First-principles data

ZrPtIn (F-43m) was studied in MS1, where its average volume per atom equals 21.7 Å³ per atom.

half-Heusler BiRhZr ((001) biaxial strain, ε = +2%) was studied in optB88-vdW, where its average volume per atom equals 22.8 Å³ per atom.

Cs2Rb2OIBr (I4mm) was studied in DFT (PBEsol), where its average volume per atom equals 39.9 Å³ per atom.

Within SevenNet-0 (machine-learned potential), CuPdLa2Ge2 (P-6m2) is found to have an average volume per atom of 22.7 Å³ per atom.

Within PET-OMAD-S (machine-learned potential), Zn3MgS3Se (Amm2) ((001) biaxial strain, ε = -1%) is found to have an average volume per atom of 20.7 Å³ per atom.

Within DFT (PBEsol), MgNaCsO2 (C2/c) is found to have an average volume per atom of 16.6 Å³ per atom.

When unstrained VYO4 (I41/amd) is measured, the volume is 13.28 Å³/atom (diffraction). Within DFT (PBEsol), scheelite-type VYO4 (+2% strain applied along the [001] axis) is found to have an average volume per atom of 11.7 Å³ per atom.

In experiments on ZrRh3 (Pm-3m), the volume is 15.06 Å³/atom (diffraction). Within DFT-LDA, L12 ZrRh3 (Pm-3m) is found to have an average volume per atom of 14.6 Å³ per atom.